HSE06 run on Nd4Ti3O12 (R-3) (remark: 4f levels left out) finished: calculated least direct gap = 4.57 eV
HSE06 run on B2 Hf1 O6 Sr1 (R3̄) finished: calculated least direct gap = 7.17 eV
HSE06 run on Br6 Cs2 In1 Y1 (P2₁/c) finished: calculated least direct gap = 3.79 eV
HSE06 run on Mg1 O3 Zr1 (R3̄) finished: calculated least direct gap = 6.25 eV
HSE06 run on H1 I1 Sr1 (P4/nmm) finished: calculated least direct gap = 4.19 eV
HSE06 run on Al1 Ga1 Ge1 O5 (Cc) finished: calculated least direct gap = 5.28 eV
r2SCAN+U run on Li2 Mn1 Ni1 O4 (C2/m) finished: calculated least direct gap = 1.61 eV
HSE06 run on Al1 H1 Si1 Sr1 (P3m1) finished: calculated least direct gap = 1.74 eV, density = 3.14 g/cm³, energy above competing phases = -55 meV/atom
r²SCAN run on Na4LiMg2AlF12 (P-1) finished: calculated least direct gap = 8.01 eV
HSE06 run on Ga2 Li1 Sb1 Se2 (I4̄m2) finished: calculated least direct gap = 0.87 eV, density = 4.66 g/cm³
HSE06 run on CdCl2 (R-3m) finished: calculated least direct gap = 5.13 eV; vs measured: band gap 6.4 eV (single crystal, near-normal-incidence reflectance)
HSE06 run on wurtz-kesterite Li₂ZnSnSe₄ finished: calculated least direct gap = 2.60 eV; vs measured: band gap 1.87 eV (monoclinic)